With rev-vdW-DF2, we obtain for monoclinic ordered SnS0.75Se1.25 (Pm) an electron effective mass of 0.28 electron masses.
With DFT-LDA, we obtain for a two-dimensional structure of monoclinic Pt2 Se6 Sn1 (C2/m) (2 layers) an ionization energy of 5.35 eV.
Measurements on La (Fm-3m) find a volume of 37.13 Å³/atom (diffraction). With MACE-MPA-0 (machine-learned potential), we obtain for fcc lanthanum metal (Fm-3m) a volume of 36.8 Å³ per atom.
With PBE+D3(BJ), we obtain for trigonal Ga3 In9 S2 Se9 Te1 (P31m) an electron effective mass of 0.08 electron masses.
With DFT-LDA, we obtain for a (100) thin film of NiGe (nickel monogermanide) (about 8 Å thick) a lattice constant a of 3.428 Å, a lattice constant b of 5.677 Å, a mean distance to the nearest neighbour of 2.322 Å and a height between the outermost atoms of 7.062 Å.
Calculations on the (100) surface of Hf3Ge2 (P4/mbm) (10.6 Å film) with GGA-PBEsol yield a density of states within about 0.2 eV of the Fermi level of 0.881 states/eV per atom.
With PET-MAD-S 1.6 (machine-learned potential), we obtain for the (100) facet of monoclinic NbAs2 (niobium diarsenide) (C2/m) (8.1 Å film) a surface energy of 1.46 J/m².
With PBE+D3(BJ), we obtain for a (0001)-oriented alpha-quartz germanium(IV) oxide surface (P3_221) (9.5 Å film) an electron affinity of 4.82 eV.
Calculations on orthorhombic Hf3 O8 Si1 (Immm) with r²SCAN yield a mean distance from Si to its 6 nearest neighbours of 1.842 Å.
With PBE+D3(BJ), we obtain for neutral sulfur on the selenium site (S(Se)) (site 3 of 3) in triclinic ordered WS1.25Se0.75 (P1) (24-atom cell) a mean outward shift of the defect site's first shell of neighbours of -0.024 Å and a largest shift of a host atom of 0.025 Å.
Calculations on a (100)-oriented orthorhombic ordered Mg0.5Zn0.5F2 surface (Cmmm) (12.9 Å film) with HSE06@PBE yield a calculated smallest direct gap of 7.222 eV.
With rSCAN, we obtain for neutral titanium on the hafnium site (Ti(Hf)) in rhombohedral C1 Hf1 O1 Ti1 (R3m) (28-atom cell, from the pure elements) (remark: doubtful: it includes the strain energy of another functional's geometry) a formation energy of 0.04 eV.
Calculations on a (100)-oriented monoclinic ordered Zr0.5Ti0.5Ge0.5Si1.5 surface (C2) (6.5 Å film) with GGA-PBE yield a density of states within about 0.2 eV of the Fermi level of 0.585 states/eV per atom.
Calculations on B substituting for Si in GeSiN2O (Cm) (1 in 6) with vdW-DF-C09 yield a net spin moment of the cell of 1 μB and a largest spin moment on one atom of 0.257 μB.
With rev-vdW-DF2, we obtain for a two-dimensional structure of monoclinic Pt3 S2 Se6 Sn1 (P2/m) (1 layer) a calculated band gap of 0.93 eV.
Measurements on Yb (Fm-3m) find a work function of 2.59 eV (approximate, photoelectric). Calculations on a (001)-oriented face-centered cubic ytterbium surface (16.1 Å film) with RPBE yield a work function of 2.07 eV.